Computed values

formula & symmetry & case & theory & remark & result & experiment \\
\hline
rhombohedral Pd$_5$Sn & R32, no. 155 & (10$\bar{1}$0) surface plane, thickness t = 5.5 Å & HSE06 & doubtful: it includes the strain energy of another functional's geometry & surface energy σ 1.49 J/m² & - \\
cinnabar CdTe & P3121 & Ni substituting for Cd, 16.7% Ni & r²SCAN & doubtful & net spin magnetization integrated over the cell 1.999 μB; highest spin moment of any atom 1.345 μB & - \\
orthorhombic K$_2$Ni$_3$S$_4$ & Fddd, no. 70 & (010) surface plane, thickness t = 5.0 Å & CHGNet 0.3.0 (machine-learned potential) & - & surface energy σ 0.41 J/m² & - \\
tetragonal TiMo$_8$ & I4/mmm, no. 139 & (100) surface plane, thickness t = 9.4 Å & HISS & doubtful: it includes the strain energy of another functional's geometry & surface energy σ 3.97 J/m² & - \\
IrCo8 & I4/mmm & (001) surface, 3.5 Å film & HSEsol & doubtful: it includes the strain energy of another functional's geometry & surface energy σ 2.38 J/m² & - \\
orthorhombic Ta$_2$Rh$_3$ & Fdd2, no. 43 & (010) surface plane, thickness t = 13.1 Å & r²SCAN & - & average nearest-neighbor distance 2.546 Å; distance between the top and bottom atomic planes of the slab 12.16 Å; closest atom–atom distance 2.421 Å & - \\
orthorhombic Ga$_5$NP$_2$As$_2$ & Imm2, no. 44 & neutral gallium monovacancy (VGa) (next to 1 As and 3 P), pure-element reservoirs, 30-atom supercell & r²SCAN+D3(BJ)-ATM+SOC & doubtful: it includes the strain energy of another functional's geometry & formation energy E$_f$ 3.61 eV & - \\
orthorhombic ordered Cd$_{0.5}$Zn$_{0.5}$S$_{0.5}$Se$_{0.5}$ & Pmm2, no. 25 & - & r²SCAN+D4 & - & computed largest energy gap near the Fermi level 1.555 eV; computed ε(lowest unoccupied) − ε(highest occupied) 1.555 eV & Cd0.5Zn0.5S0.5Se0.5 (wurtzite, P63mc): band gap 2.43 eV (film, 300 K, optical transmission) \\
orthorhombic Mg$_{14}$NiSn & Amm2, no. 38 & neutral magnesium monovacancy (VMg) (site 4 of 7), 32-atom simulation cell & r²SCAN & - & mean radial displacement of the defect's first coordination shell (positive outward) -0.043 Å; max. displacement of host atoms 0.338 Å & - \\
Ba2MnAs2O8 & P-1 & neutral O vacancy (site 2 of 4), 26-atom cell, from the pure elements & PBEsol & - & formation energy E$_f$ 2.26 eV & - \\
orthorhombic Ti$_2$PtAl$_3$ & Imma, no. 74 & neutral titanium monovacancy (VTi) (next to 10 Al and 2 Ti), 24-atom simulation cell & r²SCAN-L & - & N(E) within ~0.4 eV of E$_F$ 0.643 states/eV per atom & - \\
D019 WIr3 & P63/mmc & - & optB88-vdW & - & N(E) within ~0.4 eV of E$_F$ 0.564 states/eV per atom & - \\